First-principles data

| Formula | Symmetry | Case | Theory | Remark | ω_max(Γ) [1/cm] | measured |
|---|---|---|---|---|---|---|
| ordered Cd0.5Zn0.5Te | #156 | (0001)-plane biaxial strain: +0.75% | CHGNet 0.3.0 (machine-learned potential) | without LO-TO splitting | 123 | - |
| VSe2 | - | ultrathin sheet, +2.4% in-plane biaxial strain | SevenNet-0 (machine-learned potential) | not the ground state; without LO-TO splitting | 250 | - |
| CsCaH3 | #221 | - | DFT-LDA | without LO-TO splitting | 1110 | - |
| AgAlS2 | #156 | +2% uniaxial deformation along [1-100], cell otherwise fixed | DFT (PBEsol) | without LO-TO splitting | 434 | - |
| Sb2Se2Te | #166 | - | PBE+D4 | without LO-TO splitting | 193 | - |
| HfNiSi | F-43m | -1.5% biaxial strain in the (001) plane | DFT (PBE) | without LO-TO splitting | 316 | - |
| ordered Hf0.5Ti0.5O2 | #119 | - | DFT-LDA | without LO-TO splitting | 704 | - |
| Rb2PtC2 | #164 | - | DFT (PBE) | without LO-TO splitting | 1777 | highest zone-centre phonon 1833 cm⁻¹ (powder, Raman) |
| ordered Ga0.5Al0.5BN2 | #8 | - | DFT (PBEsol) | without LO-TO splitting | 1016 | - |
| anti-CdI2-type W2C | - | (0001)-plane biaxial strain: -1.6% | MACE-MPA-0 (machine-learned potential) | without LO-TO splitting | 492 | - |
| PtPdFe2 | #12 | - | MACE-MPA-0 (machine-learned potential) | without LO-TO splitting | 217 | - |
| B2NP | #187 | in the B2NAs lattice | DFT-LDA | without LO-TO splitting | 1220 | - |
| ScBN2 | P-6m2 | - | rev-vdW-DF2 | without LO-TO splitting | 950 | - |
| Ru3Ni | #71 | - | PET-OMat-S (machine-learned potential) | without LO-TO splitting | 303 | - |
| ordered Sn0.2Si0.8C | #119 | +1.5% biaxial strain in (001), no Poisson relaxation | DFT (PBE) | without LO-TO splitting | 830 | - |
| WTiO4 | #65 | - | DFT (PBE) | without LO-TO splitting | 649 | - |
| LuFePt | #74 | - | PET-OMat-S (machine-learned potential) | without LO-TO splitting | 271 | - |
| zinc-blende GaN | F-43m | - | DFT (PBE) | without LO-TO splitting | 513 | highest zone-centre phonon 552 cm⁻¹ |
| Pt3Cu3SnSb | #25 | - | SevenNet-l3i5 (machine-learned potential) | without LO-TO splitting | 180 | - |
| In2GaAsSb2 | Imm2 | +1.2% biaxial strain in the (010) plane | r2SCAN meta-GGA | without LO-TO splitting | 218 | - |
| Sn2AlTaO6 | #123 | - | MACE-MPA-0 (machine-learned potential) | without LO-TO splitting | 648 | - |
| Cs2SnI6 | Fm-3m | +1.5% biaxial strain in the (001) plane | r2SCAN meta-GGA | without LO-TO splitting | 161 | - |
| WTa3N4 | #10 | - | PET-OMat-S (machine-learned potential) | without LO-TO splitting | 574 | - |
| ZnTaSbO6 | F-43m | - | SevenNet-0+D3(BJ) (machine-learned potential) | without LO-TO splitting | 969 | - |
| Pb3Ti2SnO9 | #123 | - | MACE-MPA-0 (machine-learned potential) | without LO-TO splitting | 743 | - |
| rhombohedral RbGeI3 | #160 | - | DFT (PBEsol) | without LO-TO splitting | 84 | - |
| YSc2N3 | #12 | (001)-plane biaxial strain: +0.5% | r2SCAN meta-GGA | without LO-TO splitting | 620 | - |
| NiAuCu2Sn4 | P3m1 | - | SevenNet-l3i5 (machine-learned potential) | without LO-TO splitting | 202 | - |
| ScBiAl2O6 | R3 | - | MACE-MPA-0 (machine-learned potential) | without LO-TO splitting | 705 | - |
| delafossite CuRhO2 | R-3m | +1.2% biaxial strain in the (0001) plane | PET-OMAD-S (machine-learned potential) | without LO-TO splitting | 695 | - |
| ZnGeN2 | R3m | - | PET-MAD-S 1.6 (machine-learned potential) | without LO-TO splitting | 800 | ZnGeN2 (Pna21): highest zone-centre phonon 785.9 cm⁻¹ (single crystal, polarized micro-Raman) |
| L12 Ni3Ge | - | under an applied pressure of 6 GPa | AM05 | without LO-TO splitting | 351 | - |